Calculated properties

Crystal, Symmetry, System, experiment, Method, Result
AgCa2LiCl6, #146, at 1.5 GPa, -, N12, strong optical absorption onset E_onset at 10 μm⁻¹ 5.309 eV; reflectance (589 nm) 9.081 %; refractive index at 589 nm 1.863; extinction coefficient at 589 nm 0.000; refractive index at 193 nm 2.484; extinction coefficient at 193 nm 0.533
Lu2ScAgO6, P-1, -, -, r²SCAN, strong optical absorption onset E_onset at 10 μm⁻¹ 1.859 eV; reflectance (589 nm) 27.44 %; refractive index at 589 nm 2.963; extinction coefficient at 589 nm 0.792; refractive index at 193 nm 2.180; extinction coefficient at 193 nm 0.635
Cs3SF, Pm-3m, -, -, HSE, strong optical absorption onset E_onset at 10 μm⁻¹ 3.715 eV; reflectance (589 nm) 9.831 %; refractive index at 589 nm 1.913; extinction coefficient at 589 nm 0.000; refractive index at 193 nm 1.493; extinction coefficient at 193 nm 0.361
H4GeNBr3, #146, -, -, OFR2, strong optical absorption onset E_onset at 10 μm⁻¹ 2.727 eV; reflectance (589 nm) 15.43 %; refractive index at 589 nm 2.294; extinction coefficient at 589 nm 0.002; refractive index at 193 nm 1.658; extinction coefficient at 193 nm 0.966
ZnGeP2, #31, -, "ZnGeP2 (chalcopyrite, I-42d): refractive index 3.1 (mid-infrared)", EV93, strong optical absorption onset E_onset at 10 μm⁻¹ 1.938 eV; reflectance (589 nm) 37.02 %; refractive index at 589 nm 4.006; extinction coefficient at 589 nm 0.619; refractive index at 193 nm 1.573; extinction coefficient at 193 nm 2.603
MgSn2O3, #31, -, -, r2SCANh, strong optical absorption onset E_onset at 10 μm⁻¹ 2.489 eV; reflectance (589 nm) 20.07 %; refractive index at 589 nm 2.623; extinction coefficient at 589 nm 0.002; refractive index at 193 nm 1.645; extinction coefficient at 193 nm 0.895
InAg2ScS4, #10, -, -, PBE0, strong optical absorption onset E_onset at 10 μm⁻¹ 3.813 eV; reflectance (589 nm) 18.22 %; refractive index at 589 nm 2.490; extinction coefficient at 589 nm 0.000; refractive index at 193 nm 2.474; extinction coefficient at 193 nm 1.744
MoSr3O6, #12, -, -, r²SCAN, strong optical absorption onset E_onset at 10 μm⁻¹ 3.201 eV; reflectance (589 nm) 16.20 %; refractive index at 589 nm 2.347; extinction coefficient at 589 nm 0.000; refractive index at 193 nm 2.043; extinction coefficient at 193 nm 0.106
AuAlTiSe4, I-4, -, -, TASK, strong optical absorption onset E_onset at 10 μm⁻¹ 1.824 eV; reflectance (589 nm) 36.01 %; refractive index at 589 nm 3.436; extinction coefficient at 589 nm 1.342; refractive index at 193 nm 2.058; extinction coefficient at 193 nm 0.913
HgZn5Te6, #1, -, -, r²SCAN, strong optical absorption onset E_onset at 10 μm⁻¹ 1.881 eV; reflectance (589 nm) 41.53 %; refractive index at 589 nm 4.433; refractive index at 193 nm 1.278; extinction coefficient at 193 nm 2.258
CaSrSb4O8, #8, -, -, SCAN+rVV10, strong optical absorption onset E_onset at 10 μm⁻¹ 3.527 eV; reflectance (589 nm) 14.29 %; refractive index at 589 nm 2.215; extinction coefficient at 589 nm 0.000; refractive index at 193 nm 1.849; extinction coefficient at 193 nm 1.125
LiCsO8BrCl, #160, -, -, r²SCAN, strong optical absorption onset E_onset at 10 μm⁻¹ 5.199 eV; reflectance (589 nm) 6.859 %; refractive index at 589 nm 1.710; extinction coefficient at 589 nm 0.000; refractive index at 193 nm 1.723; extinction coefficient at 193 nm 0.332
Lu2O3, Cmcm, -2% biaxial strain in the (010) plane, "unstrained Lu2O3 (Ia-3): refractive index 1.91 (polycrystal, at 1060 nm, prism method)", GGA-PBEsol, strong optical absorption onset E_onset at 10 μm⁻¹ 3.783 eV; reflectance (589 nm) 16.21 %; refractive index at 589 nm 2.348; extinction coefficient at 589 nm 0.000; refractive index at 193 nm 2.739; extinction coefficient at 193 nm 0.793
Ga2AlB2N5, R3m, -, -, r²SCAN, strong optical absorption onset E_onset at 10 μm⁻¹ 4.979 eV; reflectance (589 nm) 14.95 %; refractive index at 589 nm 2.261; extinction coefficient at 589 nm 0.000; refractive index at 193 nm 2.786; extinction coefficient at 193 nm 0.563
CoSnTe, P21/c, on the lattice of RhSnTe, -, sX-LDA, strong optical absorption onset E_onset at 10 μm⁻¹ 0.656 eV; reflectance (589 nm) 51.99 %; refractive index at 589 nm 4.148; extinction coefficient at 589 nm 2.839; refractive index at 193 nm 0.997; extinction coefficient at 193 nm 1.953
ZnPb5S3Te3, #156, -, -, r²SCAN, strong optical absorption onset E_onset at 10 μm⁻¹ 1.702 eV; reflectance (589 nm) 49.88 %; refractive index at 589 nm 5.380; extinction coefficient at 589 nm 1.494; refractive index at 193 nm 1.173; extinction coefficient at 193 nm 1.805
Ba2SH2, #139, -, -, LAK, strong optical absorption onset E_onset at 10 μm⁻¹ 3.751 eV; reflectance (589 nm) 13.98 %; refractive index at 589 nm 2.195; extinction coefficient at 589 nm 0.000; refractive index at 193 nm 1.849; extinction coefficient at 193 nm 1.610
ZnSe, I-43m, -, "ZnSe (phase not stated): refractive index 2.66 (single crystal, at 550 nm, cubic)", GW (G0W0 from HSE06), strong optical absorption onset E_onset at 10 μm⁻¹ 4.187 eV; reflectance (589 nm) 14.70 %; refractive index at 589 nm 2.244; extinction coefficient at 589 nm 0.000; refractive index at 193 nm 2.239; extinction coefficient at 193 nm 1.093
Cd8S6TeSe, Pm, on the lattice of Hg8S6TeSe, -, GGA-PBEsol, strong optical absorption onset E_onset at 10 μm⁻¹ 2.554 eV; reflectance (589 nm) 22.55 %; refractive index at 589 nm 2.779; extinction coefficient at 589 nm 0.269; refractive index at 193 nm 2.135; extinction coefficient at 193 nm 1.875
Sr2SH2, #164, -, -, r²SCAN, strong optical absorption onset E_onset at 10 μm⁻¹ 3.617 eV; reflectance (589 nm) 12.45 %; refractive index at 589 nm 2.090; extinction coefficient at 589 nm 0.000; refractive index at 193 nm 2.179; extinction coefficient at 193 nm 1.171
Pb2GeO4, I4/mmm, -, -, DD-RSH-CAM, strong optical absorption onset E_onset at 10 μm⁻¹ 3.775 eV; reflectance (589 nm) 18.07 %; refractive index at 589 nm 2.479; extinction coefficient at 589 nm 0.000; refractive index at 193 nm 2.546; extinction coefficient at 193 nm 1.152
CdMg3O4, Pmm2, -, -, HSE03, strong optical absorption onset E_onset at 10 μm⁻¹ 4.027 eV; reflectance (589 nm) 8.196 %; refractive index at 589 nm 1.802; extinction coefficient at 589 nm 0.000; refractive index at 193 nm 1.835; extinction coefficient at 193 nm 0.314
PbTe, #194, -1% uniaxial strain along [0001], "unstrained PbTe (Fm-3m): refractive index 5.5 (at 10600 nm, 298 K)", PBEsol0, strong optical absorption onset E_onset at 10 μm⁻¹ 2.245 eV; reflectance (589 nm) 46.41 %; refractive index at 589 nm 5.266; extinction coefficient at 589 nm 0.198; refractive index at 193 nm 0.720; extinction coefficient at 193 nm 2.238
Ga2AlAg3S6, #157, P31m order with 33% unlike pairs, -, HSEsol, strong optical absorption onset E_onset at 10 μm⁻¹ 2.961 eV; reflectance (589 nm) 25.63 %; refractive index at 589 nm 3.051; extinction coefficient at 589 nm 0.010; refractive index at 193 nm 2.519; extinction coefficient at 193 nm 1.715
CdZnMg2O4, #1, P1 order, -, HSE, strong optical absorption onset E_onset at 10 μm⁻¹ 4.511 eV; reflectance (589 nm) 9.825 %; refractive index at 589 nm 1.913; extinction coefficient at 589 nm 0.000; refractive index at 193 nm 2.133; extinction coefficient at 193 nm 0.468
TlAgMnSnBr6, R3, -, -, optPBE-vdW, strong optical absorption onset E_onset at 10 μm⁻¹ 2.509 eV; reflectance (589 nm) 22.20 %; refractive index at 589 nm 2.782; extinction coefficient at 589 nm 0.002; refractive index at 193 nm 1.438; extinction coefficient at 193 nm 1.202
chalcopyrite GaAgS2, -, +3.6% biaxial strain in the (100) plane, "unstrained GaAgS2 (chalcopyrite, I-42d): refractive index 2.4 (mid-infrared)", HSE, strong optical absorption onset E_onset at 10 μm⁻¹ 3.415 eV; reflectance (589 nm) 20.18 %; refractive index at 589 nm 2.631; extinction coefficient at 589 nm 0.004; refractive index at 193 nm 2.520; extinction coefficient at 193 nm 1.332
ZrSe3, #11, +2% biaxial strain in the (001) plane, -, rev-vdW-DF2, strong optical absorption onset E_onset at 10 μm⁻¹ 1.404 eV; reflectance (589 nm) 35.72 %; refractive index at 589 nm 3.715; extinction coefficient at 589 nm 0.941; refractive index at 193 nm 1.101; extinction coefficient at 193 nm 1.964
Mg2Pb2S2TeSe, Pm, -, -, mTASK, strong optical absorption onset E_onset at 10 μm⁻¹ 3.071 eV; reflectance (589 nm) 17.23 %; refractive index at 589 nm 2.419; extinction coefficient at 589 nm 0.000; refractive index at 193 nm 1.922; extinction coefficient at 193 nm 1.268
AuP3O8, #12, -, -, SCAN+rVV10, strong optical absorption onset E_onset at 10 μm⁻¹ 5.708 eV; reflectance (589 nm) 7.383 %; refractive index at 589 nm 1.746; extinction coefficient at 589 nm 0.000; refractive index at 193 nm 2.031; extinction coefficient at 193 nm 0.259
LaF3, #194, -2% uniaxial strain along [0001], "unstrained LaF3 (P-3c1): refractive index 1.615 (single crystal, at 442 nm, 300 K)", HSE, strong optical absorption onset E_onset at 10 μm⁻¹ 10.11 eV; reflectance (589 nm) 5.589 %; refractive index at 589 nm 1.619; extinction coefficient at 589 nm 0.000; refractive index at 193 nm 1.716; extinction coefficient at 193 nm 0.000
ZnTl2F4, #139, "+2% biaxial strain in the (001) plane, other dimensions held", -, HSE, strong optical absorption onset E_onset at 10 μm⁻¹ 5.237 eV; reflectance (589 nm) 7.350 %; refractive index at 589 nm 1.744; extinction coefficient at 589 nm 0.000; refractive index at 193 nm 1.942; extinction coefficient at 193 nm 1.008